With revPBE, we obtain for GeSi3 [P2/m] a calculated band gap of 0.33 eV.
With DFT-LDA, we obtain for a (100)-oriented surface of monoclinic NbAs2 [C2/m] (4.1 Å thick layer) a calculated band gap of 0.00 eV. In experiments on bulk NbAs2 (C2/m), the band gap is 0 eV (a metal, no gap).
With PBE0@PBE, we obtain for an isolated sheet of alpha-PbO [P4/nmm] (2 layers thick) a calculated band gap of 3.58 eV. Measurements on bulk PbO (α-PbO litharge, tetragonal, P4/nmm) find a band gap of 1.92 eV.
Calculations on a (100)-oriented surface of matlockite-type SrFBr [P4/nmm] (10.4 Å thick layer) with r²SCAN yield a calculated band gap of 4.93 eV.
With HSE06@PBE, we obtain for Ag2ZnSiO4 [Pc] a calculated band gap of 2.14 eV.
Calculations on monoclinic VWO5 [Pm] with HSE03 yield a calculated band gap of 0.00 eV.
Calculations on a (100)-oriented surface of orthorhombic ZrGeO4 [Cmmm] (13.1 Å thick layer) with SCAN yield a calculated band gap of 1.60 eV.
Calculations on an isolated sheet of hexagonal WSTe [P63mc] (2 layers thick) with HSEsol yield a calculated band gap of 0.50 eV.
With HSE, we obtain for C [Fd-3m] a calculated band gap of 5.28 eV. Experiment gives it a band gap of 5.4 eV (diamond, 298 K).
Calculations on monoclinic Ag2CeYSe4 [C2/m] with PBE0 yield a calculated band gap of 3.00 eV.
Calculations on an isolated sheet of rhombohedral Ni3TeP3Cl3 [R3] (number of layers: 1) with DFT-LDA yield a calculated band gap of 0.00 eV.
With GGA-PBEsol, we obtain for cubic B4As3N [P-43m] (remark: doubtful: the gap is so narrow that the bands may be crossed or inverted) a calculated band gap of 0.14 eV.